Simulation summary

HfTaC2 (P4/mmm) | PET-OMAD-S (machine-learned potential) | polycrystalline transverse sound velocity 3.482 km/s | Debye temperature from elastic wave velocities 509.3 K
γ-CuTi-type AgZr, uniaxial strain ∥ [110]: +3.6%, transverse dimensions constant | PET-MAD-S 1.6 (machine-learned potential) | strain energy 13.59 meV atom⁻¹ | uniaxial stress (+ tensile, − compressive) 5.805 GPa
VZrSi2 (P4/mmm) | DFT-PBEsol | density of electronic states g(E) within roughly 0.2 eV on either side of the Fermi level 0.753 states/eV per atom | mean Fermi velocity ⟨vF⟩ 2.941 10⁵ m/s | shear modulus (VRH average) 36.39 GPa | polycrystalline Young's modulus (Hill) 99.60 GPa | elastic modulus C11 175.0 GPa | elastic modulus C12 167.9 GPa
VTaN (P3m1), cell parameters taken from TaNbN | DFT-PBEsol | in-plane ρλ product 11.88 10⁻¹⁶ Ω m² | ρ × λ parallel to the c axis 11.75 10⁻¹⁶ Ω m²
TiZr3C4 (Pm-3m) | DFT-PBEsol | density of electronic states g(E) within roughly 0.4 eV on either side of the Fermi level 0.169 states/eV per atom | shear modulus (VRH average) 169.7 GPa | polycrystalline Young's modulus (Hill) 411.4 GPa | maximum phonon frequency at Γ (simulation cell) 570.6 cm^-1 | formation energy referenced to the Fm-3m phases of ZrC and TiC 68.93 meV atom⁻¹ | ν (Hill average) 0.212
AlBN2 (R3m), (0001) plane strained biaxially by +1.6% | DFT-PBEsol | calculated direct band gap 3.870 eV
fluoroperovskite CaCsF3 | DFT-PBEsol | average volume per atom 18.1 Å^3/atom
C15 ZrV2 (Fd-3m) | PW91 | density of electronic states g(E) within roughly 0.2 eV on either side of the Fermi level 1.818 states/eV per atom
O3-ScNaO2, (0001) plane strained biaxially by +2% | DFT-PBE | calculated direct band gap 4.667 eV
Li2ZnCdAs2 (P-4m2) | DFT-PBEsol | volumetric mass density 5.090 g cm⁻³ | average nearest-neighbour interatomic distance 2.606 Å | mean interatomic distance between zinc and its 4 nearest neighbouring atoms 2.565 Å | mean interatomic distance between cadmium and its 4 nearest neighbouring atoms 2.688 Å
Rb (Im-3m) | DFT-PBEsol | average volume per atom 86.2 Å^3/atom; vs experiment: volume 88.56 Å³/atom (90 K, diffraction)
GaAlP2 (P-4m2), +1% biaxial strain in the (001) plane | LDA+SOC | hole effective mass mh* harmonically averaged over directions 0.291 m_0
zinc-blende BeSe (F-43m), +1.2% axial strain in the [110] direction | DFT-PBE | average volume per atom 17.5 Å^3/atom
Zr2CN (P4/mmm), 1:1 superlattice | DFT-PBEsol | ab-plane electron-phonon resistivity at 300 K 14.03 μΩ·cm | c-axis ρe-ph at 300 K 12.08 μΩ·cm | EPC constant λ 0.450 | mean free path le of conduction electrons at 300 K 9.166 nm
rutile MgF2 (P4_2/mnm), at 2 GPa | DFT-PBE | calculated direct band gap 6.694 eV; vs experiment: MgF2 (P42/mnm) at ambient pressure: band gap 12.0 eV
hexagonal NiSe | DFT (r2SCAN) | bulk resistivity at room temperature 31.2 μΩ·cm
GaBP2 (P-4m2) | DFT-PBE | conduction-band effective mass 0.25 m_0
NbFe2Al (Fm-3m), on the lattice of NbRu2Al | DFT-PBEsol | magnetic moment per atom 0.00 μB per atom
antifluorite Na2Te, (001) plane strained biaxially by -1.6% | GLLB-SC | conduction-band effective mass 0.27 m_0
Al3BN2P2 (P-4m2) | MACE-MPA-0+D3(BJ) (machine-learned potential) | ΔEf -0.84 eV per atom
NiW (Pm-3m), cell parameters taken from WMo | DFT (r2SCAN) | density of electronic states g(E) within roughly 0.2 eV on either side of the Fermi level 1.571 states/eV per atom | mean Fermi velocity ⟨vF⟩ 2.643 10⁵ m/s | spin polarization around the Fermi energy -10.57 % | highest spin magnetic moment among all atomic sites 0.085 Bohr magnetons
wurtzite AlN (P63mc), +1% biaxial strain in the (0001) plane | DFT-PBEsol | elastic modulus C13 102.9 GPa | elastic modulus C33 326.8 GPa | elastic modulus C44 115.6 GPa | strain energy 2.831 meV atom⁻¹ | average in-plane stress (tensile positive) 4.337 GPa | ν (Hill average) 0.241; vs experiment: unstrained AlN (P63mc): C13 99 GPa, Poisson's ratio 0.24 (ceramic, 298 K, hot-pressed); unstrained AlN (hexagonal, P63mc): C33 395 GPa (single crystal, 298 K), C44 118 GPa (single crystal, 298 K)
galena (PbS) (Fm-3m), (001) plane strained biaxially by +2.4% | DFT-PBEsol | min. optical phonon freq. at Γ (imag. as negative) -34.46 cm^-1
wurtzite ZnO, at 4 GPa | DFT-PBEsol | B0 165 GPa; vs experiment: ZnO (P63mc) at ambient pressure: bulk modulus 141.4 GPa